GGA-PBEsol predicts that SnSi7 (space group I-42m) (-1% biaxial strain in the (001) plane) has a strain-induced change in total energy of 2.072 meV atom⁻¹ and an avg. in-plane stress (+ = tension) of -1.538 GPa.
MACE-MPA-0 (machine-learned potential) predicts that Ge3Si2C3 (space group Fmm2) has an average volume per atom of 14 A^3/atom.
MACE-MPA-0 (machine-learned potential) predicts that Sr2TlInBrCl5 (space group P1) has an incompressibility of 18 GPa.
r²SCAN predicts that Au3AgZn2 (space group P4/mmm) (on the lattice of Au3AgCu2) has an average nearest-neighbor distance of 2.724 Å and an avg. NN distance at the Zn site (12 neighbors) of 2.756 Å.
rVV10 predicts that Ge3O4 (space group P21/c) has an average volume per atom of 14 A^3/atom.
vdW-DF3-opt1 gives CaMgSbCl (space group R-3m) a ΔH_f of -1.5 eV/atom.
rVV10 predicts that Al2HfN2 (space group R-3m) has an incompressibility of 172 GPa.
HSE gives CuGaI4 (space group I-4) (at p = 0.5 GPa) (remark: without LO-TO splitting) a highest phonon wavenumber at q = 0 (without LO–TO splitting) of 219 cm-1.
GGA-PBEsol gives Mg4O3F2 (space group C2/m) a transverse elastic wave velocity in the polycrystal of 4.799 km s⁻¹ and a Debye temperature from elastic wave velocities of 724.7 K.
SevenNet-0 (machine-learned potential) gives Cu2O (space group Cmcm) (remark: doubtful: it relaxed to a cell whose proportions differ from the given one's by over 8%) a ΔH_f of -0.4 eV/atom. As measured, Cu2O (Pn-3m) has a formation enthalpy of -170 kJ/mol (298 K).
GGA-PBEsol gives ordered MgS0.2Te0.8 (space group I-4m2) an elastic stiffness c13 of 34.88 GPa, an elastic stiffness c33 of 42.88 GPa, an elastic stiffness c44 of 17.14 GPa, a Poisson's ratio (Voigt–Reuss–Hill average) of 0.360, a longitudinal wave velocity of the polycrystalline aggregate of 3.950 km s⁻¹ and a transverse elastic wave velocity in the polycrystal of 1.848 km s⁻¹.
rVV10 predicts that SnGeO3 (space group R3) has an average volume per atom of 15 A^3/atom.
GGA-PBEsol gives AlB2-type zirconium diboride a density of electronic states g(E) within roughly 0.2 eV on either side of the Fermi level of 0.102 states/eV per atom.
r²SCAN gives MnCu4In (space group F-43m) a magnetic moment per atom of 0.7 Bohr magnetons per atom.
HSE gives Cs2SN2 (space group R-3m) an average volume per atom of 30 A^3/atom.
HSE gives YFe2Ga2C (space group P4/mmm) (+1.5% biaxial strain in the (001) plane) an average volume per atom of 14 A^3/atom.
DSH gives M-YTaO4 (space group C2/c) (at 3 GPa) a computed smallest direct gap of 7.006 eV. When YTaO4 (C2/c) at ambient pressure is measured, the optical gap is 5.0 eV (single crystal, absorption edge from Tauc plots of polarized transmittance).
mBJ predicts that Li2TlGaTe4 (space group I-4) (+2% uniaxial deformation along [001]) has a computed energy gap of 1.4 eV.
AM05 gives SrPdSb (space group Cmcm) (remark: doubtful) a density of electronic states g(E) within roughly 0.4 eV on either side of the Fermi level of 0.668 states/eV per atom.
PBEsol+D3(BJ) predicts that CsRbLi4BiSb (space group Pmm2) has an average volume per atom of 29 A^3/atom.
r2SCAN+D3(BJ) predicts that LuSbI6 (space group C2) has a computed energy gap of 2.7 eV.
vdW-DF-cx predicts that SrLaYF8 (space group C2) (remark: doubtful) has a directionally averaged hole effective mass (harmonic mean) of 2.748 m₀.
r²SCAN predicts that AlN (aluminum nitride) ((10-10) biaxial strain, ε = -1.2%) has a lowest zone-centre optic mode frequency (negative when imaginary) of 249.4 cm-1, an average κ_L at 300 K of 370.9 W/m·K, a κ_L (⊥ c, 300 K) of 382.7 W/m·K, a lattice contribution to the c-axis thermal conductivity at 300 K of 347.5 W/m·K and an average lattice thermal conductivity of the isotopically pure crystal at 300 K of 371.4 W/m·K. As measured, unstrained AlN (P63mc) has a thermal conductivity of 250 W/(m K) (ceramic). As measured, unstrained AlN (wurtzite, P63mc) has a thermal conductivity of 180 W/(m K) (ceramic).
HSE gives InGa2AlAs4 (space group Pmm2) (+1.6% biaxial strain in the (100) plane) a computed smallest direct gap of 0.993 eV, a strain-induced change in total energy of 5.633 meV atom⁻¹ and an avg. in-plane stress (+ = tension) of 2.284 GPa.
HSE gives Ge3SeTe2 (space group P3m1) a computed energy gap of 0.7 eV.
GW (G0W0@r2SCAN) predicts that GaAlN2 (space group P-4m2) (+1.6% biaxial strain in the (001) plane) (remark: doubtful: the differences between the cells may be largely numerical noise or rounding) has a computed energy gap of 4.2 eV.
GGA-PBEsol predicts that NiAl4Sn (space group P4/mmm) (remark: without LO-TO splitting) has a highest phonon wavenumber at q = 0 (without LO–TO splitting) of 343 cm-1.
LDA gives Mg2Si (space group Fm-3m) (-1.2% uniaxial strain along [001]) an average volume per atom of 21 A^3/atom. In experiments on unstrained Mg2Si (Fm-3m), the volume is 21.22 Å³/atom (diffraction).
MGGAC gives NiSnO3 (nickel stannate) (space group R-3) a largest on-site spin moment of 1.732 μB.
HSE gives Cd3Zn3SeTe5 (space group P3m1) (at p = 1 GPa) a computed smallest direct gap of 1.197 eV.
GGA-PBEsol predicts that LiSrP (space group P-6m2) (-1.2% biaxial strain in the (11-20) plane) has a strain-induced change in total energy of 2.169 meV atom⁻¹ and an avg. in-plane stress (+ = tension) of -1.358 GPa.
GGA-PBEsol gives RhAl3S6 (space group R-3) (+0.8% uniaxial strain along [0001]) a strain-induced change in total energy of 0.330 meV atom⁻¹ and an applied uniaxial stress (σ > 0 for tension) of 0.776 GPa.